Compound, Symmetry, Case, Theory, Ionization potential (IP) [eV], expt.
monoclinic Cu2S3Sn(010) surface, -, 5.7 Å film, DFT-HSE06, 5.6, "Cu2S3Sn (Cc): ionisation energy 5.18 eV (powder, photoemission yield spectroscopy)"
6H-CdI2, "P3m1, no. 156", "nanosheet, 2 layers", PBE+D3(BJ), 6.3, -